orthorhombic iron monoboride [Cmcm, no. 63] by HSE06 (remark: doubtful: the run may have ended in a false, metastable or unconverged electronic or spin state) -> magnetic moment 1.31 μB/atom [experiment: FeB (Pnma): saturation moment per atom 0.56 μB (extrapolated to 0 K)]
monoclinic TiSe2Br2 [C2/m, no. 12] by BEEF-vdW -> lowest optical phonon at the zone centre (negative if imaginary) 51.65 cm⁻¹
Ni5Ag [P4/mmm], on the lattice of Pd5Ag by HSE06 -> theoretical band gap 0.00 eV
TiPdTe4 [P-3m1] by PBEsol -> volume 25.2 Å³/atom
rhombohedral In2AsSb [R3m, no. 160] by r2SCAN -> volume 31.8 Å³/atom
cubic TiBa2LiO6 [Fm-3m, no. 225] by HSE06 -> magnetic moment 0.30 μB/atom
triclinic YBrCl2 [P1, no. 1] by r²SCAN+D3(BJ) -> volume 32.0 Å³/atom
monoclinic SnHgCu2SeTe3 [Cm, no. 8] by PBEsol -> lowest optical phonon at the zone centre (negative if imaginary) 35.16 cm⁻¹
tetragonal AlCuTi2 [P4/mmm, no. 123] by r2SCAN -> lowest optical phonon at the zone centre (negative if imaginary) 164.0 cm⁻¹
trigonal Al2Pd2MgCa [P-3m1, no. 164] by PBEsol -> formation energy -0.65 eV/atom
hexagonal dinickel boride [P63/mmc, no. 194] by PBEsol -> elastic constant C33 399.9 GPa, elastic constant C44 88.30 GPa, Poisson's ratio (Hill average) 0.366, longitudinal speed of sound in a polycrystal 6.348 km/s, transverse speed of sound in a polycrystal 2.914 km/s, elastic Debye temperature 470.8 K
monoclinic GaAl2B2P5 [Cm, no. 8], +1.5% uniaxial strain along [010] by vdW-DF3-opt1 -> volume 16.7 Å³/atom
orthorhombic PtCuRu2O8 [Immm, no. 71], -0.5% biaxial strain in the (100) plane by r²SCAN+SOC -> volume 10.3 Å³/atom
rhombohedral GaY2Te [R-3m, no. 166] by PET-MAD-S 1.6 (machine-learned potential) -> lowest optical phonon at the zone centre (negative if imaginary) 103.2 cm⁻¹
monoclinic BaCF [C2/m, no. 12], -1.2% biaxial strain in the (001) plane by r2SCAN -> energy relative to the unstrained cell 1.601 meV/atom, mean in-plane stress, positive in tension -0.981 GPa
cubic Zn2AgPt [Fm-3m, no. 225] by PBEsol -> volume 14.5 Å³/atom
InGaSTe2 [Cc] by evGW@r²SCAN -> theoretical band gap 2.60 eV
hexagonal InPd5 [P-6m2, no. 187] by r2SCAN -> resistivity from phonons at 300 K (in the basal plane) 28.65 μΩ cm, resistivity from phonons at 300 K (along c) 62.01 μΩ cm, electron-phonon coupling constant λ 0.499, electrons' mean free path at 300 K 5.128 nm
ScLaYAg [P4mm] by PBEsol -> density of states within about 0.2 eV of the Fermi level 1.425 states/eV per atom, shear modulus (Hill average) 25.33 GPa, Young's modulus (Hill average) 64.34 GPa, elastic constant C11 77.89 GPa, elastic constant C12 34.60 GPa, elastic constant C13 37.03 GPa
molybdenum, +1% uniaxial strain along [110] by r2SCAN -> resistivity at 300 K 5.5 μΩ cm [experiment: unstrained Mo (Im-3m): resistivity 5.2 μΩ cm (293 K)]
Al2S2Se [Imm2], on the lattice of Ga2S2Se by M06-SX -> theoretical smallest direct gap 2.389 eV
Sr2MnO3 [Immm], +0.5% uniaxial strain along [010] by PBEsol -> theoretical band gap 0.00 eV
TiNbFe [Imma] by LAK (remark: doubtful: it includes the strain energy of another functional's geometry) -> formation energy 0.29 eV/atom
monoclinic W3Nb2Ta [P2/m, no. 10] by HSE06 -> density of states within about 0.4 eV of the Fermi level 0.647 states/eV per atom
trigonal WVNb [P3m1, no. 156] by WC -> density of states within about 0.2 eV of the Fermi level 1.137 states/eV per atom, mean Fermi velocity 3.737 10⁵ m/s
tetragonal AgAcOS [P4/nmm, no. 129] by CAM-B3LYP -> elastic constant C33 88.18 GPa, elastic constant C44 26.59 GPa, Poisson's ratio (Hill average) 0.294, longitudinal speed of sound in a polycrystal 3.871 km/s, transverse speed of sound in a polycrystal 2.092 km/s, elastic Debye temperature 253.3 K
MgMoRu2 [P4/mmm] by PBEsol -> elastic Debye temperature 430.9 K
tetragonal Ga3Ni2Pt [P4/mmm, no. 123] by PBEsol -> lowest optical phonon at the zone centre (negative if imaginary) 49.70 cm⁻¹
C15 Pd2Sr by PBEsol -> volume 19.6 Å³/atom [experiment: volume 19.77 Å³/atom (diffraction)]
trigonal GaInSc2O6 [P-3m1, no. 164], -1% uniaxial strain along [0001] by RS-DDH -> theoretical smallest direct gap 4.128 eV
orthorhombic zirconium monotelluride [Pnma, no. 62], on the lattice of TiTe by TPSS -> density of states within about 0.2 eV of the Fermi level 0.486 states/eV per atom
tetragonal SnSi2Ge3 [I-4m2, no. 119] by mBJ -> electron effective mass 0.25 m_e